Calculated properties

At the PBE+D3 level, Si3CO8 (C2) (+0.75% biaxial strain in the (001) plane) shows a theoretical band gap of 6.01 eV. According to DFT (LDA), Sn3Ge2 (P4/mbm) (+0.5% uniaxial strain along [110]) has a volume per atom of 23.0 Å^3/atom. At the r2SCAN+D3(BJ) level, TaPbS3Te (P3m1) (at 0.5 GPa) shows a volume per atom of 24.2 Å^3/atom. At the optB88-vdW level, WSeTe (P63mc) (+2% uniaxial strain along [11-20]) shows a harmonic mean of the directional hole effective masses of 0.903 mₑ, an energy difference ΔE with respect to the unstrained lattice of 3.976 meV/atom and a stress along the uniaxial loading direction (positive for tension) of 2.595 GPa. Experiment gives CsAs4F13 (I-4) a volume of 17.10 Å³/atom (200 K, diffraction). According to SevenNet-0 (machine-learned potential), CsAs4F13 (I-4) has a volume per atom of 18.2 Å^3/atom. At the PBE+U level, RbFe2TaO6 (Imm2) shows a volume per atom of 15.0 Å^3/atom. According to PET-OMat-S (machine-learned potential), NbTi3Ge4 (Pmmm) has a volume per atom of 16.4 Å^3/atom. At the DFT-PBE level, Hf4SO7 (P1) (+2% uniaxial strain along [010]) shows a harmonic mean of the directional hole effective masses of 1.481 mₑ. According to DFT-r2SCAN, Pb2SnNb3O9 (P-3m1) (+1.6% biaxial strain in the (0001) plane, other dimensions held) has a mean density of states in a window of roughly ±0.4 eV centred on E_F of 0.369 states/eV per atom, an energy difference ΔE with respect to the unstrained lattice of 8.207 meV/atom and a mean in-plane normal stress in the tension-positive convention of 5.993 GPa. At the DFT-PBE level, Mn2As (dimanganese arsenide) (P4/nmm) shows a net magnetization of 0.00 Bohr magnetons per atom. According to DFT-PBE, MgCuF4 (Cmmm) (on the lattice of MgMnF4) has a mean density of states in a window of roughly ±0.2 eV centred on E_F of 0.606 states/eV per atom, a near-E_F spin polarization of -100 % and a largest local spin magnetic moment μ_spin of 0.742 μB. At the GFN1-xTB (tight binding) level, spinel MgGa2O4 (Fd-3m) (-1% biaxial strain in the (001) plane) shows an energy difference ΔE with respect to the unstrained lattice of 0.638 meV/atom and a mean in-plane normal stress in the tension-positive convention of -0.934 GPa. At the PBE+D3(BJ) level, WMo3S4Se4 (P3m1) (-2% biaxial strain in the (0001) plane) shows a CBM effective mass of 0.51 mₑ. When ThO2 (Fm-3m) is measured, the volume is 14.63 Å³/atom (diffraction). According to DFT-PBEsol, ThO2 (thoria) (I41/amd) has a volume per atom of 19.4 Å^3/atom. Experimentally, TiO2 (phase not stated) has a Poisson's ratio of 0.27. Experimentally, TiO2 (rutile, P42/mnm) has a longitudinal speed of sound of 9.15 km/s (polycrystal), a transverse speed of sound of 5.14 km/s (polycrystal, Hill average from single-crystal data) and a Debye temperature of 760 K. At the DFT-r2SCAN level, TiO2 (titanium dioxide) (Fd-3m) shows a Poisson's ratio (Voigt–Reuss–Hill average) of 0.224, an aggregate compressional wave velocity V_P of 7.854 km/s, an isotropic aggregate V_S of 4.682 km/s and a Debye temperature from elastic constants of 669.6 K. At the DFT-PBE level, Ta5WN6 (P-31m) shows a mean density of states in a window of roughly ±0.4 eV centred on E_F of 0.294 states/eV per atom. As measured, AsI3 (R-3) at ambient pressure has a band gap of 2.08 eV (293 K, indirect, optical absorption). According to B3PW91, AsI3 (arsenic triiodide) (R-3) (at 2 GPa) has a theoretical band gap of 3.00 eV. In experiments on Ga0.75Al0.25N (alloy, P63mc), the band gap is 3.95 eV (film, 106 nm, 300 K, spectroscopic ellipsometry). At the HSE06@PBE level, ordered Ga0.75Al0.25N (P3m1) (-1% uniaxial strain along [0001]) shows a theoretical E_g (direct) of 3.485 eV. When ZnSe (F-43m) is measured, the volume is 22.55 Å³/atom (diffraction). At the r2SCAN+D3(BJ) level, ZnSe (P63/mmc) shows a volume per atom of 18.6 Å^3/atom. According to DFT-r2SCAN, Cu4VMn3O8 (C2/m) has a largest local spin magnetic moment μ_spin of 4.370 μB. At the DFT-PBEsol level, GaAl5P2Sb4 (Cm) shows a minimum distance from Al to its nearest neighbors of 2.443 Å and a maximum distance from Al to its first-shell neighbors of 2.678 Å. Measurements on Cs2AgInBr6 (Fm-3m) find an optical gap of 2.36 eV (powder, diffuse reflectance). According to DFT-HSE06, double perovskite cesium silver indium bromide has a theoretical E_g (direct) of 1.326 eV. According to DFT-PBE, RuNi3GeSi3 (Pm) (remark: doubtful: it includes the strain energy of another functional's geometry) has a formation energy from the elements of -0.46 eV atom⁻¹. According to WC, ordered Sc0.5In0.5N (P4/mmm) (+1.12% shear strain between [100] and [001]) has a theoretical band gap of 0.48 eV.